Calculated properties

We ran PBE on NbAs in I41md (on the lattice of NbP) (remark: without LO-TO splitting) and found that its top optical phonon is 303 cm-1. Experiment gives unstrained NbAs (non-centrosymmetric body-centred tetragonal (NbAs type), I41md) a highest zone-centre phonon of 268.2 cm⁻¹ (single crystal, 300 K, polarized micro-Raman).
When Cd3Zn3STe5 in Cm is calculated with PBEsol, the hole mass (harmonic mean over directions) is 0.184 m_e.
When ZnCdTe2 in R3m (-2% biaxial strain in the (0001) plane) is calculated with PBE+rVV10L, the hole mass (harmonic mean over directions) is 0.154 m_e.
When B2 FeSi is calculated with PBEsol, the density is 6.847 g/cm³, the mean distance to the nearest neighbour is 2.365 Å, the lattice constant a is 2.730 Å and the shortest distance from Fe to another atom is 2.365 Å. In the lab, FeSi (Pm-3m) shows a = 2.77 Å (film, X-ray diffraction). In the lab, FeSi (cubic, P213) shows a density of 6.21 g/cm³.